| crystal | space group | system | theory | atomic volume [Å^3/atom] | experiment |
|---|---|---|---|---|---|
| Hf3NbTi2C6 | C2/m | under biaxial strain of +1% in the (001) plane | DFT-PBE | 11.7 | - |
| Hf2N (dihafnium nitride) | P4_2/mnm | under an applied pressure of 4 GPa | PET-MAD-S 1.6 (machine-learned potential) | 15.0 | - |
| wurtzite carborundum | - | starting prototype: wurtzite | DFT (LDA) | 10.2 | volume 10.34 Å³/atom (diffraction) |
| ordered Sc0.5In0.5N | R-3m | under biaxial strain of +1% in the (10-10) plane | DFT-PBE | 12.6 | - |